C-type Tm2O3: theory against experiment

### Debye temperature
| source | value | notes |
|---|---|---|
| r2SCAN meta-GGA | 395 K | calculated |
| lab | 365.6 K | Mn2O3 type, polycrystal, 293 K, from elastic constants, 96% dense |

### Poisson's ratio
| source | value | notes |
|---|---|---|
| r2SCAN meta-GGA | 0.3 | calculated |
| lab | 0.292 | 293 K |

### Shear modulus
| source | value | notes |
|---|---|---|
| r2SCAN meta-GGA | 75 GPa | calculated |
| lab | 69.4 GPa | on a polycrystal |
| lab | 62.91 GPa | Mn2O3 type, polycrystal, 293 K, 96% dense, resonance |
| lab | 69.39 GPa | sonic resonance |

### Volume
| source | value | notes |
|---|---|---|
| HSE06 hybrid DFT | 14.02 Å³/atom | calculated |
| r2SCAN meta-GGA | 14 Å³/atom | calculated |
| lab | 14.43 Å³/atom | diffraction |